Computed values

Formula; Space group; System; Theory; Remark; Result; observed
trigonal cesium strontium indium iodide (CsSrInI₆); P312, no. 149; -; rSCAN; -; computed band gap 2.22 eV; -
PdSiTe; F-43m; -; AM05; -; E_f -0.09 eV/atom; -
tetragonal strontium lanthanum aluminum oxide (SrLa₂AlO); P4/mmm, no. 123; -; DFT (PBEsol); -; "softest optical mode frequency at q = 0 (negative if unstable) 73.18 1/cm; phonon-limited basal-plane resistivity at 300 K 30.00 μΩ-cm; c-axis resistivity due to electron-phonon scattering at 300 K 38.89 μΩ-cm; electron-phonon interaction constant lambda 0.297; electron mean free path at 300 K 7.201 nm"; -
rhombohedral KBrCl₂; R3̄m, no. 166; applied [11̄00]–[0001] shear of +3%; r2SCAN meta-GGA; -; "energy relative to the unstrained structure -0.040 meV per atom; shear stress -0.012 GPa"; -
tetragonal gallium aluminum phosphide (Ga₂Al₃P₅); I4̄m2, no. 119; P = 3 GPa; DFT (PBEsol); -; volume 19.7 A^3/atom; -
Y3PtZn2; P-3m1; -; PET-OMat-S (machine-learned potential); -; E_f -0.68 eV/atom; -
cubic strontium germanide (Sr₂Ge); Fm3̄m, no. 225; -; r2SCAN meta-GGA; -; volume 37.3 A^3/atom; Sr2Ge (Pnma): volume 33.67 Å³/atom (diffraction)
monoclinic cesium lithium magnesium telluride (CsLiMgTe₂); C2/m, no. 12; -; DFT (PBEsol); doubtful; harmonic mean of the directional hole effective masses 0.610 m0; -
monoclinic zinc nitride (ZnN₆); P2₁/c, no. 14; uniaxial [010] strain of -1.5%; PET-OMAD-S+D3(BJ) (machine-learned potential); -; softest optical mode frequency at q = 0 (negative if unstable) 33.89 1/cm; -
trigonal Cd₃Se₂Te; P3m1, no. 156; -; LC-ωPBE; -; computed band gap 5.47 eV; -
tetragonal MnAgZnIn intermetallic; P4mm, no. 99; -; DFT-LDA; -; total magnetic moment per atom 0.86 Bohr magnetons per atom; -
Au3AsTe4; I-42m; -; PET-OMat-S (machine-learned potential); -; "elastic stiffness c44 14.82 GPa; VRH Poisson's ratio 0.389; polycrystalline longitudinal sound velocity 2.896 km/s; aggregate shear-wave velocity VS 1.234 km/s; Debye temperature from elastic constants 131.3 K"; -